DFT results

Calculations on a N-on-O substitution in Pd2OCl2 in #141 (25% N substitution) with DFT (r2SCAN) yield a theoretical maximum bandgap in the neighbourhood of the Fermi energy of 0.958 eV and a theoretical E_gap (HOMO-LUMO) of 0.000 eV.
With r2SCAN0, we obtain for a neutral Ni vacancy in Sc2MnNiO6 in P21/c (40-atom cell) (remark: not the ground state; doubtful) a theoretical maximum bandgap in the neighbourhood of the Fermi energy of 1.688 eV.
Calculations on In2Ga4BP7 in Cm with TASK yield a theoretical maximum bandgap in the neighbourhood of the Fermi energy of 1.313 eV and a theoretical E_gap (HOMO-LUMO) of 1.313 eV.
With hybrid DFT (HSE06), we obtain for Zn substituting for Ga in CdGa2O4 in P-42m (1 in 8) a theoretical maximum bandgap in the neighbourhood of the Fermi energy of 2.296 eV, a theoretical E_gap (HOMO-LUMO) of 0.336 eV, a net spin magnetization integrated over the cell of 1 μ_B and a highest spin magnetic moment among all atomic sites of 0.201 μ_B. In experiments on undoped CdGa2O4 (Fd-3m), the band gap is 3.5 eV (powder, diffuse reflectance).
With DFT (r2SCAN), we obtain for Rb substituting for Cs in CsCaN3O6 in R3 (1 in 4) a theoretical maximum bandgap in the neighbourhood of the Fermi energy of 3.077 eV and a theoretical E_gap (HOMO-LUMO) of 3.077 eV.
With HSEsol, we obtain for Hf3Ti3TeS5Se6 in #157 (middle impurity pair) a theoretical maximum bandgap in the neighbourhood of the Fermi energy of 0.387 eV and a theoretical E_gap (HOMO-LUMO) of 0.387 eV.
Calculations on a neutral missing Cu atom in Rb2CuF5 in #123 (32-atom supercell) with hybrid DFT (HSE06) (remark: doubtful: the result may have an error that comes from the set-up or the analysis) yield a theoretical maximum bandgap in the neighbourhood of the Fermi energy of 1.276 eV.
With hybrid DFT (HSE06), we obtain for a Ge-on-P substitution in CsNaPH in #156 (16.7% Ge substitution) a theoretical maximum bandgap in the neighbourhood of the Fermi energy of 0.429 eV, a theoretical E_gap (HOMO-LUMO) of 0.281 eV, a net spin magnetization integrated over the cell of 1 μ_B and a highest spin magnetic moment among all atomic sites of 0.281 μ_B.
Calculations on Ag2ZnSiTe4 in #82 with hybrid DFT (HSE06) yield a theoretical maximum bandgap in the neighbourhood of the Fermi energy of 1.591 eV and a theoretical E_gap (HOMO-LUMO) of 1.591 eV.
With DFT (LDA), we obtain for a neutral missing Se atom (site 1 of 3) in Tl2SiSe3 in #2 (36-atom supercell) a theoretical maximum bandgap in the neighbourhood of the Fermi energy of 1.369 eV and a theoretical E_gap (HOMO-LUMO) of 1.369 eV. Experimentally, undoped Tl2SiSe3 (phase not stated) has a band gap of 2.1 eV.
With DFT (r2SCAN), we obtain for chalcopyrite Ga2AsSb a theoretical maximum bandgap in the neighbourhood of the Fermi energy of 0.563 eV and a theoretical E_gap (HOMO-LUMO) of 0.563 eV. When GaAs0.5Sb0.5 (alloy, F-43m) is measured, the band gap is 0.81 eV.
Calculations on chalcopyrite CdSiAs2 in I-42d with PBE0 yield a theoretical maximum bandgap in the neighbourhood of the Fermi energy of 1.985 eV and a theoretical E_gap (HOMO-LUMO) of 1.985 eV. When it is measured, the band gap is 1.55 eV (chalcopyrite, 298 K, direct).
Calculations on Ba2YOsO6 in #225 with revPBE0 (remark: not the ground state) yield a theoretical maximum bandgap in the neighbourhood of the Fermi energy of 2.657 eV and a theoretical E_gap (HOMO-LUMO) of 2.657 eV.
With GW (G₀W₀@r2SCAN), we obtain for InGa2Al5As8 in #8 a theoretical maximum bandgap in the neighbourhood of the Fermi energy of 1.851 eV and a theoretical E_gap (HOMO-LUMO) of 1.851 eV.
Calculations on a W-on-Ta substitution in K4Ta3NbO12 in #229 (site fraction 1/6) with hybrid DFT (HSE06) yield a theoretical maximum bandgap in the neighbourhood of the Fermi energy of 2.676 eV and a theoretical E_gap (HOMO-LUMO) of 0.000 eV.
With hybrid DFT (HSE06), we obtain for a Bi-on-S substitution (next to 1 Li) in Li2ThTl2S4 in #12 (site fraction 1/16) a theoretical maximum bandgap in the neighbourhood of the Fermi energy of 0.800 eV, a theoretical E_gap (HOMO-LUMO) of 0.566 eV, a net spin magnetization integrated over the cell of 1 μ_B and a highest spin magnetic moment among all atomic sites of 0.325 μ_B.
With hybrid DFT (HSE06), we obtain for a Cu-on-Bi substitution in rhombohedral BiAlO3 (site fraction 1/8) a theoretical maximum bandgap in the neighbourhood of the Fermi energy of 2.348 eV, a theoretical E_gap (HOMO-LUMO) of 1.228 eV, a net spin magnetization integrated over the cell of 2 μ_B and a highest spin magnetic moment among all atomic sites of 0.880 μ_B.
With r2SCAN+rVV10, we obtain for Ag2FeGeSe4 in #6 a theoretical maximum bandgap in the neighbourhood of the Fermi energy of 0.489 eV and a theoretical E_gap (HOMO-LUMO) of 0.489 eV.
With hybrid DFT (HSE06), we obtain for a B-on-N substitution in CN in #58 (site fraction 1/16) a theoretical maximum bandgap in the neighbourhood of the Fermi energy of 2.566 eV and a theoretical E_gap (HOMO-LUMO) of 2.566 eV.
Calculations on a Rb-on-Cs substitution in CsGdS2 in #166 (site fraction 1/7) with LC-ωPBE yield a theoretical maximum bandgap in the neighbourhood of the Fermi energy of 7.532 eV, a theoretical E_gap (HOMO-LUMO) of 7.532 eV, a net spin magnetization integrated over the cell of 49 μ_B and a highest spin magnetic moment among all atomic sites of 6.987 μ_B.
Calculations on a Cd-on-Cu substitution in SrCu2O2 in #141 (25% Cd substitution) with DFT (PBEsol) yield a theoretical maximum bandgap in the neighbourhood of the Fermi energy of 0.377 eV and a theoretical E_gap (HOMO-LUMO) of 0.000 eV. Experiment gives SrCu2O2 (I41/amd) a band gap of 3.2 eV (p-type).
Calculations on a neutral missing O atom (next to 1 Mo) in TiV2MoO10 in #75 (28-atom supercell) with DD-PBE0 (remark: doubtful) yield a theoretical maximum bandgap in the neighbourhood of the Fermi energy of 1.575 eV.
With hybrid DFT (HSE06), we obtain for a neutral S vacancy (site 1 of 3) in RbTlS5 in Cm (28-atom cell) a theoretical maximum bandgap in the neighbourhood of the Fermi energy of 2.586 eV and a theoretical E_gap (HOMO-LUMO) of 2.586 eV.
Calculations on a vanadium-on-Sn substitution in chalcopyrite-type ZnSnSb2 (25% V substitution) with Hartree-Fock (remark: doubtful: the moment doesn't fit the electron count, so bands are partly filled on this k-mesh) yield a theoretical maximum bandgap in the neighbourhood of the Fermi energy of 1.796 eV and a theoretical E_gap (HOMO-LUMO) of 0.000 eV. Experiment gives undoped ZnSnSb2 (chalcopyrite, I-42d) a band gap of 0.4 eV (298 K).